Crystal	Symmetry	Functional	Mean atomic volume [Å³/atom]	experiment
Ag<sub>2</sub>BaS<sub>4</sub>Sn	I222	r2SCAN	25.4	volume = 24.78 Å³/atom (diffraction)